formula, space group, system, method, remark, result, measured
BaMgAsH(101) surface, P4/nmm, 11.9 Å film, HSE06 hybrid DFT, -, theoretical energy band gap 2.1 eV, -
In3NAsSb, Cm, -, HSEsol, -, volume per atom 25 Å^3/atom, -
Sc5PdGa4, P4/mmm, -, WC, -, electronic density of states near the Fermi level (within about 0.2 eV) 0.445 states/eV per atom, -
ferroelectric LiTaO3, R3c, -, GW (G₀W₀@r2SCAN), -, theoretical largest gap near EF 5.612 eV; theoretical HOMO-LUMO gap 5.612 eV, band gap 4.7 eV
Y2CS, R-3m, "neutral C vacancy, 28-atom cell, from the pure elements", DFT (PBEsol), -, formation energy 0.5 eV, -
Ti2Sn, Pnma, -, PET-OMat-S (machine-learned potential), -, volume per atom 19 Å^3/atom, Ti2Sn (P63/mmc): volume 17.81 Å³/atom (diffraction)
WRh5, P-62m, -, r2SCAN meta-GGA, -, electronic density of states near the Fermi level (within about 0.2 eV) 1.013 states/eV per atom, -
Zr3GeSi, C2/m, "Sb substitutional on Si, 1 in 6", rev-vdW-DF2, doubtful: it includes the strain energy of another functional's geometry, substitutional energy 0.8 eV, -
LaMoN3, P21/m, -, TM, -, conduction-band effective mass 1.08 m0, -
KRbCo4Se4, Cmmm, -, MACE-MPA-0 (machine-learned potential), -, transverse wave speed cT in a polycrystalline solid 1.860 km/s; θD^el 223.5 K, -
Ni9InSn2, P4/mmm, "neutral In vacancy, 48-atom cell, from the pure elements", PET-OMat-S (machine-learned potential), -, formation energy 2.8 eV, -
α-Co, P63/mmc, "substitutional Hf atom, 1 in 36", TM, doubtful, total spin moment per cell 55 μB, -
anti-CdI2-type Ta2C, -, "Sn substitutional on Ta, 1 in 18", DFT-LDA, -, electronic density of states near the Fermi level (within about 0.4 eV) 0.302 states/eV per atom, -
Ni4AgS8, F-43m, "(001) surface, 4.8 Å film", r2SCAN meta-GGA, -, mean NN distance 2.219 Å; film thickness (nucleus to nucleus) 2.580 Å; minimum nearest-neighbour distance 2.195 Å, -
Ir4Ni5(110) surface, I4/mmm, 5.5 Å film, r2SCAN+rVV10, -, WF 5.3 eV, -
BaSeAsPO8, Cm, -, r2SCAN+D3(BJ), doubtful: it includes the strain energy of another functional's geometry, heat of formation -1.8 eV atom⁻¹, -